crystal	space group	observed	method	K0 [GPa]
ScZr₂N₃	C2/m	-	r²SCAN	247
Sc₇In₃N₂	Cmmm	-	r²SCAN	97
La₂Rh₃Ga	R-3m	-	r²SCAN	121
Hf₂P	I4/mcm	-	r²SCAN	154
AgZn₂Al	R-3m	-	r²SCAN	96
SrLaMnSbO₆	Pc	-	r²SCAN	144
MnFe₂Co₃	P4/mmm	-	GGA-PBEsol	215
ZrGe₃	Cmcm	-	r²SCAN	108
SbTe	P-3m1	-	r2SCAN+rVV10	33
LiNi₃AlO₅	C2/m	-	r2SCAN+U	192
MnPt₈	I4/mmm	-	r²SCAN	251
ScNi₄Au	F-43m	-	r²SCAN	178
TiMoAs₂	Pmc2₁	-	r²SCAN	143
Ru₂FeSi	R-3m	-	r²SCAN	260
Cu₂SiS₃	Cmc2₁	-	r²SCAN	88
CaMn₄Al₈	I4/mmm	-	GGA-PBEsol	100
SnV₂O₆	P-31m	-	r²SCAN	225
Eu2Pd3AuGa4	P-4m2	-	r²SCAN	80
Y₂Mo₃Si₄	P2₁/c	-	r²SCAN	164
Ca₂Cu₇Al₃	P2/m	-	r²SCAN	96
Cs₂LiSb	Cmcm	-	r2SCAN+rVV10	14
CrTiO₄	I4₁md	-	r2SCAN+U	241
NaAsTe₂	C2	-	r2SCAN+rVV10	21
MnRh₃	Pm-3m	-	r²SCAN	219
In₂Ru₂O₇	Fd-3m	-	r²SCAN	211
Tl₃BS₃	P2₁/m	-	r2SCAN+rVV10	24
Zr₃Ti₂Ga₃	P6₃/mcm	-	r²SCAN	118
AgMg₂AlSe₄	I-42m	-	r²SCAN	54
NaCl-type SrO	-	bulk modulus = 91 GPa (powder, high-pressure X-ray diffraction)	r²SCAN	94
Ti₄CrGe₃	P-31m	-	r²SCAN	130
LiBaBO₃	P2₁/c	-	r²SCAN	72
Y2GaGe2	Immm	-	r²SCAN	80